Computed values

rhombohedral In3GaAlSb5 (#160), +1.5% shear deformation between [0001] and [1-100] by r2SCAN -> calculated electronic band gap 0.00 eV
Sn2SeTe (Pmm2) by rMS-RPBEl -> mean atomic volume 30.3 Å3/atom
hexagonal YFI2 (#194) by HSE06+D3 -> calculated electronic band gap 3.61 eV
monoclinic Pt2Te2SeS (#6) by LDA (remark: doubtful: it relaxed to a cell whose proportions differ from the given one's by over 8%) -> mean atomic volume 20.8 Å3/atom
monoclinic Cd4S2SeTe (#8) by MACE-MPA-0 (machine-learned potential) -> mean atomic volume 29.7 Å3/atom
Zn2AsN3 (Cmc21) by M08-HX -> calculated direct gap Eg,dir 6.332 eV
tetragonal MgCdHg2Se4 (#121) by r2SCAN -> mean atomic volume 28.5 Å3/atom
hexagonal KGeSb (#186) by MACE-MPA-0 (machine-learned potential) -> mean atomic volume 32.1 Å3/atom
cubic MgLaCd2 (#225) by LDA -> enthalpy of formation -0.36 eV per atom
CuCNTe (P63mc) by vdW-DF2 (remark: without LO-TO splitting) -> highest phonon wavenumber at q = 0 (without LO–TO splitting) 2131 cm^-1
monoclinic Cd3ZnSe4 (#8) by r2SCAN+D3(BJ) -> mean atomic volume 26.8 Å3/atom
tetragonal CsNaCdTe2 (#119) by PBEsol -> bulk modulus 18 GPa
Zn6HgS6Se (R3m) by r2SCAN -> enthalpy of formation -0.85 eV per atom
rhombohedral Ag6P2O6SeS (#146) by r2SCAN -> directionally averaged hole effective mass (harmonic mean) 0.823 mₑ
AsOF (Pna21), +2% uniaxial strain along [001] by rVV10 (remark: doubtful: it relaxed to a cell whose proportions differ from the given one's by over 8%) -> strain-induced change in total energy 0.265 meV atom⁻¹, σ_uniaxial (tensile > 0) 0.263 GPa
hexagonal ScAl2 (#194) by r2SCAN -> cell parameter a 5.331 angstrom, lattice parameter c 8.761 angstrom, crystal density 3.047 g/cm^3, average nearest-neighbor distance 2.787 angstrom [experiment: ScAl2 (Fd-3m): density = 3.017 g/cm³ (X-ray density)]
hexagonal KYO2 (#194) by PBE0 -> calculated direct gap Eg,dir 6.452 eV
monoclinic MgV2S4O2 (#8) by PET-OMAD-S (machine-learned potential) -> bulk modulus 21 GPa
orthorhombic SbO2At (#63), (001) in-plane biaxial strain of -2% by HSE06+D3(BJ) -> calculated electronic band gap 0.00 eV
cubic TaIrSi (#216) by LDA -> bulk modulus 237 GPa
hexagonal Zn4InGaO7 (#194) by r2SCAN -> cell parameter a 3.279 angstrom, lattice parameter c 32.84 angstrom, crystal density 6.061 g/cm^3, average nearest-neighbor distance 1.970 angstrom, minimum first-shell distance around Ga 1.893 angstrom, longest Ga–X distance (X = first-shell neighbor) 1.970 angstrom [experiment: a = 3.285, c = 32.906 Å (single crystal, single-crystal XRD)]
Ga4PAsSb2 (P3m1) by PET-OMat-S (machine-learned potential) -> mean atomic volume 26.1 Å3/atom
tetragonal CuAuAgIn (#119) by HISS -> mean atomic volume 17.1 Å3/atom
monoclinic HfSSe (#11) by LDA -> calculated direct gap Eg,dir 0.750 eV